First-principles data

[HISS] cubic Pd₃LaB (space group Pm-3m): average volume per atom = 16.9 Å3/atom; vs lab value: volume 15.13 Å³/atom (diffraction)
[r2SCAN meta-GGA] A15 Nb₃Si: average volume per atom = 16.5 Å3/atom; vs lab value: Nb3Si (Pm-3m): volume 18.79 Å³/atom (diffraction)
[r²SCAN+rVV10] CaPdPO6 (space group P312), -2.4% biaxial strain in the (0001) plane: average volume per atom = 11.1 Å3/atom
[PET-MAD-S 1.6 (machine-learned potential)] hexagonal SnTi₂N (space group P6₃/mmc), (0001) in-plane biaxial strain of +1%: average volume per atom = 14.6 Å3/atom
[PET-OMAD-S+D3(BJ) (machine-learned potential)] orthorhombic nitrogen (space group C222₁), at 1 gigapascals: average volume per atom = 18.0 Å3/atom
[HSE06 hybrid DFT] La3Ga5SnO14 (space group P321), -1% biaxial strain in the (0001) plane: average volume per atom = 13.2 Å3/atom; vs lab value: unstrained La3Ga5SnO14 (P321): volume 13.19 Å³/atom (diffraction)
[MACE-MPA-0+D3(BJ) (machine-learned potential)] La2AsN (space group Fd-3m): average volume per atom = 22.8 Å3/atom
[PET-MAD-S 1.6 (machine-learned potential)] niggliite (SnPt): average volume per atom = 20.3 Å3/atom; vs lab value: volume 19.78 Å³/atom (diffraction)